Calculated properties

Sc₆BiSb [No. 187]
functional: PBE
density: 5.386 g/cm³
mean distance to the nearest neighbour: 3.167 Å
lattice constant a: 6.460 Å
lattice constant c: 5.123 Å
mean distance from the Sc site to its 12 nearest neighbours: 3.199 Å

Zr3Ge3N8 [P-6]
functional: r2SCAN
density: 4.827 g/cm³
mean distance to the nearest neighbour: 1.911 Å
lattice constant a: 8.566 Å
lattice constant c: 3.267 Å
mean distance from the Zr site to its 4 nearest neighbours: 2.048 Å

La₄ZnAs₄O [No. 215], +1.5% (001) biaxial strain
functional: PBEsol
density: 6.241 g/cm³
mean distance to the nearest neighbour: 2.429 Å
shortest distance from La to its first shell of neighbours: 2.392 Å
longest distance from La to its first shell of neighbours: 2.392 Å
strain normal to the (001) plane: -1.064 %

FeSi-type OsSi [P213]
functional: PBEsol
density: 13.54 g/cm³
mean distance to the nearest neighbour: 2.380 Å
lattice constant a: 4.749 Å
mean distance from the Os site to its 13 nearest neighbours: 2.718 Å
expt.: density 13.71 g/cm³ (FeSi type), a = 4.729 Å (cubic)

SnSrTi2O6 [P4/mmm]
functional: PBE
density: 5.384 g/cm³
mean distance to the nearest neighbour: 2.133 Å
lattice constant a: 3.944 Å
lattice constant c: 7.893 Å
mean distance from the Sn site to its 12 nearest neighbours: 2.801 Å

CaF2 [Fm-3m], -1% biaxial strain in the (001) plane
functional: PBEsol
density: 3.292 g/cm³
mean distance to the nearest neighbour: 2.339 Å
shortest distance from F to its first shell of neighbours: 2.339 Å
longest distance from F to its first shell of neighbours: 2.339 Å
strain normal to the (001) plane: 0.598 %
expt.: unstrained CaF2 (fluorspar, Fm-3m): density 3.1 g/cm³ (approximate, natural mineral)

WVN₂ [No. 25]
functional: r2SCAN
density: 11.56 g/cm³
mean distance to the nearest neighbour: 2.119 Å
lattice constant a: 2.760 Å
lattice constant b: 2.817 Å
lattice constant c: 4.854 Å
mean distance from the W site to its 6 nearest neighbours: 2.144 Å

CoNiSi [No. 156]
functional: PBE
density: 7.464 g/cm³
mean distance to the nearest neighbour: 2.328 Å
lattice constant a: 3.891 Å
lattice constant c: 4.945 Å
mean distance from the Co site to its 10 nearest neighbours: 2.484 Å

InF₃ [No. 167]
functional: PBEsol
density: 4.750 g/cm³
mean distance to the nearest neighbour: 2.084 Å
lattice constant a: 5.345 Å
lattice constant c: 14.56 Å
mean distance from the In site to its 6 nearest neighbours: 2.084 Å
expt.: density 4.39 g/cm³ (hexagonal, 298 K), a = 5.419, c = 14.43 Å (VF3 type)

In₃GaN₄ [No. 215], +1.5% (001) biaxial strain
functional: PBEsol
density: 6.720 g/cm³
mean distance to the nearest neighbour: 2.049 Å
shortest distance from N to its first shell of neighbours: 1.982 Å
longest distance from N to its first shell of neighbours: 2.163 Å
strain normal to the (001) plane: -1.991 %

TeSnO₄ [No. 65]
functional: PBEsol
density: 6.407 g/cm³
mean distance to the nearest neighbour: 2.100 Å
lattice constant a: 6.967 Å
lattice constant b: 6.982 Å
lattice constant c: 3.307 Å
mean distance from the Sn site to its 6 nearest neighbours: 2.095 Å

zinc blende AlP [No. 216], uniaxial strain ∥ [110]: +1.2%
functional: PBE
density: 2.292 g/cm³
mean distance to the nearest neighbour: 2.385 Å
shortest distance from Al to its first shell of neighbours: 2.385 Å
longest distance from Al to its first shell of neighbours: 2.393 Å
mean transverse strain: -0.300 %
expt.: unstrained AlP (cubic, F-43m): density 2.4 g/cm³ (300 K)

LiCuZr₄S₈ [No. 216]
functional: PBE
density: 3.957 g/cm³
mean distance to the nearest neighbour: 2.412 Å
lattice constant a: 10.51 Å
mean distance from the Zr site to its 6 nearest neighbours: 2.589 Å

Ge₃Si₅ [No. 8]
functional: PBEsol
density: 3.546 g/cm³
mean distance to the nearest neighbour: 2.373 Å
lattice constant a: 12.94 Å
lattice constant b: 3.900 Å
lattice constant c: 6.754 Å
β of the conventional cell: 100.0 °

wurtzite InP
functional: PBEsol
density: 4.767 g/cm³
mean distance to the nearest neighbour: 2.544 Å
lattice constant a: 4.150 Å
lattice constant c: 6.810 Å
shortest distance from In to another atom: 2.544 Å
expt.: InP (F-43m): density 4.81 g/cm³; InP (P63mc): a = 4.142, c = 6.801 Å (nanostructure, X-ray diffraction)

MnSiO₃ [No. 148]
functional: r2SCAN
density: 4.599 g/cm³
mean distance to the nearest neighbour: 1.831 Å
lattice constant a: 4.781 Å
lattice constant c: 14.34 Å
mean distance from the Si site to its 6 nearest neighbours: 1.797 Å
expt.: MnSiO3 (rhodonite, P-1): density 3.7 g/cm³